First-principles data

At the LDA level, a freestanding sheet of rhombohedral bismuth selenide (2-layer stack) shows a calculated smallest direct gap of 0.491 eV. Experimentally, Bi2Se3 (tetradymite-type layered, R-3m) has an optical gap of 0.58 eV (few layers, film, 4 layers, optical absorption). At the PBE0@PBE level, a freestanding sheet of orthorhombic germanium selenide (2-layer stack) shows a calculated smallest direct gap of 2.128 eV. Experiment gives GeSe (Pnma) a smallest direct gap of 1.52 eV (nanostructure, 4 layers, diffuse reflectance). At the GGA-PBE level, the (10-10) surface of wurtzite InAs (P63mc) (15.1 Å film) shows a calculated smallest direct gap of 0.347 eV. As measured, InAs (wurtzite, P63mc) has a band gap of 0.48 eV (nanostructure, 10 K, polarized photocurrent spectroscopy). According to GGA-PBEsol, the (11-20) surface of Cd2HgSeTe2 (P3m1) (9.0 Å film) has a calculated smallest direct gap of 1.083 eV.